DFT results

Formula, Space group, System, Theory, Remark, Result, experimental value
YCu2Sn, #225, -, r2SCAN meta-GGA, -, phonon-limited resistivity at 300 K 14.0 μΩ cm, -
RbAsCl3F, #1, -, HSE06 hybrid DFT, doubtful: it includes the strain energy of another functional's geometry, energy of mixing from RbAsF4 and RbAsCl4 in the C2 structure -7.162 meV/atom, -
Sc6InBi2S3, C2/m, -, MACE-MPA-0 (machine-learned potential), -, lowest optical phonon at the zone centre (negative if imaginary) 22.44 cm⁻¹, -
Na4Au2PAs, #38, -, HISS, without LO-TO splitting, highest zone-center phonon frequency 337 cm-1, -
Te5Se3O16, Pm, -, rVV10, -, highest zone-centre vibration of the computed cell 819.3 cm⁻¹, -
alpha-CaF2, -, -, HSE06 hybrid DFT, -, calculated band gap 9.35 eV, band gap = 11.8 eV
Ge2Si, #141, -1% equibiaxial strain in (110), MS2, -, calculated band gap 0.73 eV, -
TaV2C2, #166, -, HSE06 hybrid DFT, -, volume 10.9 Å³/atom, -
ScPt2Cu, I4/mmm, -, rSCAN, -, density of states within about 0.2 eV of the Fermi level 0.326 states/eV per atom; mean Fermi velocity 6.603 10⁵ m/s, -
orthorhombic GeS, #62, uniaxially strained by -1.6% along [001], rVV10, without LO-TO splitting, highest zone-center phonon frequency 306 cm-1, -
SrCa5Ga4As8, C2, -, r2SCAN meta-GGA, -, volume 24.8 Å³/atom, -
HfFeNiSi2, #119, -, optPBE-vdW, -, elastic constant C33 303.3 GPa; elastic constant C44 98.80 GPa; Poisson's ratio (Hill average) 0.278; longitudinal speed of sound in a polycrystal 5.988 km/s; transverse speed of sound in a polycrystal 3.319 km/s; elastic Debye temperature 460.3 K, -
MoGeSi, #44, same cell size and shape as TiGeSi, HISS, -, density of states within about 0.2 eV of the Fermi level 0.232 states/eV per atom; mean Fermi velocity 4.352 10⁵ m/s, -
Nb2Ni3Pt, #5, -, r2SCAN meta-GGA, -, volume 13.7 Å³/atom, -
Sc2AlN3, #71, uniaxially strained by +3.6% along [010], HSE06 hybrid DFT, -, longest distance from Al to its first shell of neighbours 2.296 Å; mean transverse strain -0.793 %, -
Ag2Ga2TeSe3, #5, -, r2SCAN meta-GGA, -, formation energy -0.48 eV/atom, -
SrAgSn, #194, -, r²SCAN+SOC, doubtful: it relaxed to a cell whose proportions differ from the given one's by over 8%, bulk modulus 34 GPa, -
Sn2NiF6, P-3, -, HSE06 hybrid DFT, -, calculated band gap 4.59 eV, -
GaAl4N5, R3m, -, PET-OMat-S (machine-learned potential), without LO-TO splitting, highest zone-center phonon frequency 820 cm-1, -
Nb3WO8, #221, uniaxially strained by +0.8% along [111], HSE06 hybrid DFT, -, volume 10.0 Å³/atom, -
In2Si4O11, P-1, -, MACE-MPA-0+D3(BJ) (machine-learned potential), -, formation energy -2.43 eV/atom, -
CsSnTlCl6, #149, -, PBEsol+D3(BJ), doubtful: it includes the strain energy of another functional's geometry, formation energy -1.22 eV/atom, -
FeRuGa6, #31, -, HLE17, -, hole mass (harmonic mean over directions) 0.356 m_e, -
Cd3InGa2Sb3S3, #8, -, HSE06 hybrid DFT, -, formation energy -0.47 eV/atom, -